In the lab, PbSe0.5Te0.5 (alloy, Fm-3m) shows a band gap of 0.3 eV (300 K, optical gap). When Pb$_2$SeTe (Cm, no. 8) is calculated with HSE06@PBE, the computed smallest direct gap is 0.951 eV.